Computed values

compound  space group  system  lab value  method  remark  result
InB3N4  No. 38  ε_biax = +0.75% in the (010) plane  -  r2SCAN meta-GGA  -  mean atomic volume 9.9 Å³ per atom
Cs2KHTe2O8  C2/m  -  -  DFT (PBEsol)  -  computed electronic band gap 2.77 eV
CdNi2  No. 62  -  -  r2SCAN+rVV10  -  electronic density of states near the Fermi level (within about 0.4 eV) 0.933 states/eV per atom; near-EF spin polarization -37.20 %; highest spin moment of any atom 0.269 μ_B
Cu2NbVO6  R3  -4.5% uniaxial strain along [0001], other dimensions held  -  r2SCAN meta-GGA  doubtful  CBM effective mass 2.07 m0
NiAs-type TiTe  -  under 1.5 GPa pressure  -  DFT (PBEsol)  -  electronic density of states near the Fermi level (within about 0.2 eV) 0.609 states/eV per atom; Fermi velocity averaged over the Fermi surface 2.153 10⁵ m/s
1T-PtSe2  No. 164  -1% uniaxial deformation along [11-20]  unstrained PtSe2 (P-3m1): volume 20.18 Å³/atom (diffraction)  DFT-LDA  -  mean atomic volume 19.7 Å³ per atom
Al7As3Bi4  No. 160  -  -  SevenNet-l3i5 (machine-learned potential)  without LO-TO splitting  top zone-centre optical mode 324 1/cm
Ag4In3Sn3  No. 156  -  -  PET-OMat-S (machine-learned potential)  -  enthalpy of formation 0.01 eV per atom
C10H10Br4N2Pt  C2/m  +4.5% shear strain between [001] and [010]  -  rVV10  doubtful  hole effective mass (harmonic mean over directions) 2.825 m0
MgGa2Se3Te  No. 1  P1-ordered, unlike-pair fraction 42%  -  DFT (PBEsol)  -  enthalpy of formation -0.67 eV per atom
AuCl3  P21/c  +2.25% biaxial strain in the (001) plane  -  evGW0@r2SCAN  -  computed min. direct gap 3.764 eV; median photon energy of the optical transitions 8.775 eV
VSn3Se5Te3  P3m1  -  -  rVV10  -  electronic density of states near the Fermi level (within about 0.4 eV) 0.571 states/eV per atom; near-EF spin polarization 33.66 %; highest spin moment of any atom 1.625 μ_B
UIr  P21/c  +4.5% uniaxial strain along [010], other dimensions held  unstrained UIr (P21/c): ordered moment 0.6 μB (for U)  PBEsol+SOC  doubtful  electronic density of states near the Fermi level (within about 0.4 eV) 2.447 states/eV per atom; highest spin moment of any atom 1.092 μ_B; maximum absolute m_orb over all atomic sites 1.167 μ_B
Ti2Pt3S3Se7  No. 156  -  -  r2SCAN+D3(BJ)  -  cell parameter a 3.608 Å; lattice constant c 27.82 Å; ρ 7.043 g/cc; mean nearest-neighbour (NN) spacing 2.482 Å; shortest Se–neighbor distance in the first coordination shell 2.479 Å; longest Se bond length in the first coordination shell 2.583 Å
Cd8S5Se2Te  P3m1  -  -  HSE06 hybrid DFT  -  computed electronic band gap 0.61 eV
DyCuNiGe2  No. 119  -  -  DFT (PBEsol)  -  near-EF spin polarization -76.36 %; highest spin moment of any atom 4.644 μ_B
C6H6N4O2  No. 2  under 6 GPa pressure  C6H6N4O2 (P-1) at ambient pressure: volume 9.31 Å³/atom (153 K, diffraction)  r2SCAN+D3(BJ)  doubtful: the cell isn't fully relaxed  mean atomic volume 7.5 Å³ per atom
Ag2ZnSnSeTe3  No. 8  -  -  PBEsol+D3(BJ)  -  enthalpy of formation -0.10 eV per atom
AlB4N5  Imm2  -  -  DFT (PBEsol)  doubtful  CBM effective mass 0.40 m0
Fe4IrPd3  No. 123  -  -  PET-OMat-S (machine-learned potential)  -  bulk elastic modulus 143 GPa
Br  Cmce  at 1 GPa  -  r2SCAN+D3(BJ)  -  computed electronic band gap 1.62 eV
Nb2Mg  No. 139  -  -  PET-OMAD-S (machine-learned potential)  -  lowest zone-center optical phonon frequency (negative if imaginary) 171.8 1/cm
CoAgNi6  P2/m  -  -  r2SCAN meta-GGA  -  enthalpy of formation 0.18 eV per atom
CuCdHgGaSe4  No. 82  -  -  evGW0@r2SCAN  -  computed electronic band gap 0.45 eV